tetragonal Sc-Zr-Ag compound Sc2ZrAg (P4/mmm) by r2SCAN → atomic volume 21.9 Å³/atom
monoclinic Au3 S3 Sb1 (P2_1/c) by r2SCAN+rVV10 → atomic volume 21.9 Å³/atom
orthorhombic Cs2 F7 Fe2 O8 P3 (Aea2) by r2SCAN+U → atomic volume 15.9 Å³/atom
monoclinic potassium strontium bismuth oxide (K3Sr2BiO6) (C2/m) by r2SCAN → atomic volume 17.3 Å³/atom
cubic barium zinc scandium oxide (Ba3Zn5Sc2O11) (F-43m) by r2SCAN → atomic volume 13.9 Å³/atom
rhombohedral potassium strontium indium iodide (K3SrIn3I8) (R-3m) by r2SCAN+rVV10 → atomic volume 44.8 Å³/atom
Y4O (C2/c) by r2SCAN+rVV10 → atomic volume 28.8 Å³/atom
monoclinic Sr-Ca-Zn compound SrCa6Zn2 (C2/m) by r2SCAN → atomic volume 35.9 Å³/atom
Ca2FeMoO6 (C2/m) by r2SCAN+U → atomic volume 11.8 Å³/atom [experiment: Ca2FeMoO6 (P21/c): volume = 11.52 Å³/atom (diffraction)]
triclinic CoC2O4·4H2O (P-1) by r2SCAN+U+rVV10 → atomic volume 8.8 Å³/atom
K2ThSb2O6 (P-3m1) by r2SCAN+rVV10 → atomic volume 21.0 Å³/atom
DyFeTeO6 (P-31c) by r2SCAN+U → atomic volume 12.4 Å³/atom
tetragonal strontium copper phosphide (SrCu4P2) (P4_2/mnm) by r2SCAN → atomic volume 15.0 Å³/atom
Li2PbHgF8 (C2/m) by r2SCAN → atomic volume 13.2 Å³/atom
La2In3Ge3 (Pmmm) by r2SCAN → atomic volume 24.4 Å³/atom
tetragonal lanthanum rhodium iridium silicide (LaRhIrSi2) (I-4m2) by r2SCAN → atomic volume 17.6 Å³/atom
orthorhombic lanthanum sulfide (La7S) (Cmcm) by r2SCAN → atomic volume 34.9 Å³/atom
SrBe2(PO4)2 (P21/c) by r2SCAN → atomic volume 11.6 Å³/atom
monoclinic Ba-Pt-In compound Ba3Pt4In2 (C2/m) by r2SCAN → atomic volume 26.7 Å³/atom
monoclinic gadolinium iodide (GdI3) (C2/m) by r2SCAN+rVV10 → atomic volume 43.4 Å³/atom
NiSbAs (Pmn21) by r2SCAN → atomic volume 18.6 Å³/atom
tetragonal cerium iron iridium silicide (Ce2FeIr3Si4) (P-4m2) by r2SCAN → atomic volume 16.7 Å³/atom
cubic cesium gallium vanadium chloride (Cs2GaVCl6) (Fm-3m) by r2SCAN+U+rVV10 → atomic volume 28.5 Å³/atom
rhombohedral barium titanium tantalum oxide (Ba7Ti2Ta4O21) (R-3m) by r2SCAN → atomic volume 14.0 Å³/atom
orthorhombic Nd-Ni-Sn compound NdNiSn (Pnma) by r2SCAN → atomic volume 21.7 Å³/atom [experiment: volume = 21.29 Å³/atom (diffraction)]
cubic Th-Co-Bi compound ThCoBi (F-43m) by r2SCAN → atomic volume 23.9 Å³/atom
orthorhombic sodium cobalt titanium fluoride (Na2CoTiF8) (Cmmm) by r2SCAN+U → atomic volume 13.1 Å³/atom
orthorhombic nickel sulfide (Ni6S5) (Cmc2_1) by r2SCAN → atomic volume 14.1 Å³/atom
trigonal barium gallium titanium oxide (Ba3Ga2TiO8) (P-3m1) by r2SCAN → atomic volume 14.8 Å³/atom
VMnB4 (I-4m2) by r2SCAN → atomic volume 7.8 Å³/atom
tetragonal vanadium nickel germanide (V2Ni9Ge) (P4/mmm) by r2SCAN → atomic volume 11.0 Å³/atom
orthorhombic bismuth gold oxide (BiAuO3) (Cmcm) by r2SCAN → atomic volume 15.1 Å³/atom